1. Zr₃N₂ (R-3c, No. 167), +3.6% [0001]/[1-100] shear strain: PBE theoretical electronic band gap 0.00 eV
2. HfTi2N3 (C2/m), C2/m order: PBE theoretical electronic band gap 0.00 eV
3. V₂LaLiO₇ (I-4m2, No. 119), +3% uniaxial deformation along [110]: PBE0 theoretical electronic band gap 2.28 eV
4. SnSi2 (I-4m2), -2.25% biaxial strain in the (001) plane, other dimensions held: PBEsol (remark: doubtful: the gap is so narrow that the bands may be crossed or inverted) theoretical electronic band gap 0.13 eV
5. Hg4CdSeTe4 (R3m): r²SCAN+D3(BJ) theoretical electronic band gap 0.00 eV
6. PbCdSSe (Cm, No. 8): rSCAN theoretical electronic band gap 1.52 eV
7. Zn2STe (P3m1): HSE06 theoretical electronic band gap 1.27 eV [measured: ZnS0.5Te0.5 (alloy): band gap 2.36 eV]
8. WVSb₂ (P-3m1, No. 164): r2SCAN theoretical electronic band gap 0.00 eV
9. SnSi3Ge4 (P-43m): LDA theoretical electronic band gap 0.18 eV
10. wurtzite cadmium(II) telluride (P6₃mc, No. 186): RPBE theoretical electronic band gap 0.94 eV [measured: CdTe (P63mc): band gap 1.47 eV (film, UV-Vis absorption)]
11. GeBiSbSe₄ (I-4m2, No. 119), external pressure of 4.5 GPa: PBE theoretical electronic band gap 0.00 eV
12. calcite lutetium orthoborate, -2% (0001) biaxial strain: r²SCAN+D3(BJ) theoretical electronic band gap 5.50 eV